First-principles data

## L10 VPt, under biaxial strain of +1.5% in the (100) plane
HSE12s results
N(E) within ~0.2 eV of E_F: 0.455 states/eV per atom
Fermi velocity averaged over the Fermi surface: 6.693 10⁵ m/s
strain energy per atom: 12.45 meV atom⁻¹
average of the two in-plane principal stresses (tension taken as positive): 9.470 GPa

## BaAuIn5 [P4/mmm, #123]
SG4 results
formation enthalpy: -0.28 eV atom⁻¹

## HfSSe [P63mc]
HSE06+D3(BJ) results
theoretical E_g^dir: 2.356 eV

## beta-cristobalite SiO2 [I-42d, #122], sheared by +3.6% between the [110] and [001] axes
DFT-r2SCAN results
softest optical mode frequency at q = 0 (negative if unstable): 129.2 cm^-1
κ_l,avg (300 K): 11.00 W m-1 K-1
300 K lattice thermal conductivity (LTC) transverse to the c axis: 11.28 W m-1 K-1
isotopically pure lattice thermal conductivity κ_pure at 300 K, averaged over x, y and z: 11.02 W m-1 K-1
observed: unstrained SiO2 (P3121): thermal conductivity 6.21 W/(m K) (single crystal, in the basal plane, 300 K, TPRC recommended value from compiled measurements); unstrained SiO2 (amorphous, fused silica): thermal conductivity 1.4 W/(m K) (bulk)

## C5P4 [R3c, #161], at a pressure of 0.5 GPa
HSE06+D3(BJ) results
V/N: 19.5 Å³/atom

## Sc2CoPt3Ag2 [Fmmm, #69]
r²SCAN+rVV10 results
total magnetic moment per atom: 0.13 μB per atom

## Y2AgO2 [Fmmm, #69]
DFT-r2SCAN results
N(E) within ~0.4 eV of E_F: 0.182 states/eV per atom

## SiAsH [P3m1, #156]
SevenNet-0+D3(BJ) (machine-learned potential) results
V/N: 19.1 Å³/atom

## Hf2Al [P-62m, #189]
r²SCAN+rVV10 results
N(E) within ~0.2 eV of E_F: 0.513 states/eV per atom

## K2CoF2Br2 [C2/m]
DFT-PBEsol results
V/N: 22.0 Å³/atom

## fergusonite LuTaO4 [C2/c, #15]
PET-OMAD-S (machine-learned potential) results
modulus of rigidity (Hill average): 63.88 GPa
isotropic Young's modulus in the Voigt–Reuss–Hill (VRH) scheme: 166.1 GPa
Hill-averaged Poisson ratio: 0.300
isotropic aggregate V_P: 4.765 km s⁻¹
S-wave velocity of the polycrystalline material: 2.547 km s⁻¹
Debye characteristic temperature from elastic data: 372.0 K

## YCuGa2Al4 [P4/mmm]
DFT-r2SCAN results
phonon-limited in-plane resistivity ρ_ab at 300 K: 31.08 μΩ-cm
phonon-limited electrical resistivity ρ_c at 300 K: 43.54 μΩ-cm
electron-phonon coupling constant λ: 0.589
300 K electron mean free path: 7.399 nm

## KSi [P3m1, #156]
r²SCAN+D4 results
theoretical energy gap: 0.00 eV

## PtCoZnGa [F-43m, #216]
DFT-HSE06 results
remark: not the ground state
V/N: 13.9 Å³/atom

## Ga3Al2N2As3 [R3m, #160]
DFT-HSE06 results
formation enthalpy: -0.23 eV atom⁻¹

## AgBa2Br5 [C2/c, #15], lattice parameters set to AgPb2Br5 values
DFT-HSE06 results
theoretical E_g^dir: 3.618 eV